DFT results

PBE gives Li8CoO6 (P63cm) an a-axis lattice constant of 5.530 Å, a lattice constant c of 10.84 Å, a crystal density of 2.434 g/cm^3 and a mean distance to the closest neighbouring atom of 1.913 Å. PBE+D3(BJ) predicts that trigonal Pt3Se4Te2 (P-3m1, #164) (-0.75% biaxial strain parallel to (0001)) has an a-axis lattice constant of 3.846 Å, a lattice constant c of 14.84 Å, a crystal density of 10.10 g/cm^3, a mean distance to the closest neighbouring atom of 2.575 Å, a shortest Pt–neighbor distance in the first coordination shell of 2.543 Å and a maximum distance from Pt to its first-shell neighbors of 2.633 Å. PBEsol gives tetragonal NiCu2Zn (P4/mmm, #123) an a-axis lattice constant of 3.542 Å, a lattice constant c of 3.646 Å, a crystal density of 9.116 g/cm^3, a mean distance to the closest neighbouring atom of 2.505 Å, a shortest Zn–neighbor distance in the first coordination shell of 2.505 Å and a maximum distance from Zn to its first-shell neighbors of 2.542 Å. In experiments on it, a = 3.635, c = 3.635 Å (diffraction). PBEsol gives monoclinic Ga6PAs2Sb3 (Pm, #6) an a-axis lattice constant of 7.167 Å, a cell parameter along the b axis of 4.144 Å, a lattice constant c of 10.14 Å, a crystal density of 5.318 g/cm^3, a mean distance to the closest neighbouring atom of 2.471 Å and a lattice parameter β (conventional cell) of 90.10 °. LDA gives monoclinic Ag5CuSn2 (Pm, #6) (uniaxial strain ε = -0.5% along [001]) an a-axis lattice constant of 4.998 Å, a cell parameter along the b axis of 4.634 Å, a lattice constant c of 5.836 Å, a crystal density of 10.32 g/cm^3, a mean distance to the closest neighbouring atom of 2.817 Å and a shortest Cu–neighbor distance in the first coordination shell of 2.805 Å. PBEsol predicts that cubic AgCuCoSn (F-43m, #216) (at 7.5 GPa) has an a-axis lattice constant of 6.070 Å, a crystal density of 10.37 g/cm^3, a mean distance to the closest neighbouring atom of 2.629 Å, a shortest Ag–neighbor distance in the first coordination shell of 2.629 Å, a maximum distance from Ag to its first-shell neighbors of 2.629 Å and a volume strain εV of -4.782 %. PBE predicts that CuAu-I ordered InGaAs2 (P-4m2) (-1.5% uniaxial strain along [110]) has an a-axis lattice constant of 4.196 Å, a lattice constant c of 6.021 Å, a crystal density of 5.239 g/cm^3, a mean distance to the closest neighbouring atom of 2.552 Å, a shortest In–neighbor distance in the first coordination shell of 2.647 Å and a maximum distance from In to its first-shell neighbors of 2.647 Å. PBE gives orthorhombic Ta2O5 (Cmmm, #65) (+1% biaxial strain parallel to (100)) an a-axis lattice constant of 3.845 Å, a cell parameter along the b axis of 13.28 Å, a lattice constant c of 3.930 Å, a crystal density of 7.314 g/cm^3, a mean distance to the closest neighbouring atom of 1.956 Å and a shortest O–neighbor distance in the first coordination shell of 1.921 Å. Experiment gives unstrained Ta2O5 (orthorhombic) a density of 8 g/cm³.